Simulation summary

formula; space group; system; theory; mean atomic volume [A^3/atom]; measured
intermetallic CuAg5Sn2; Pm; -; DFT (r2SCAN); 18.1; -
yttrium platinum aluminum germanide (YPtAlGe); Cmcm; (001)-plane biaxial strain: -1.5%; PET-OMAD-S (machine-learned potential); 18.7; -
intermetallic ScAg2Zn; Fm-3m; -; PET-MAD-S 1.6 (machine-learned potential); 17.4; -
bcc Cu; -; -; hybrid DFT (HSE06); 12.0; Cu (Fm-3m): volume 11.79 Å³/atom (293 K, diffraction)
Ga2Al4As5P; P3m1; -; LC-ωPBE; 21.6; -
TiNi2Al; Fm-3m; -; MACE-MPA-0 (machine-learned potential); 12.7; -
Pb4CGe3; P3m1; -; optB88-vdW; 28.3; -
intermetallic Pt2Al3; P-3m1; -; DFT-PBEsol; 15.8; -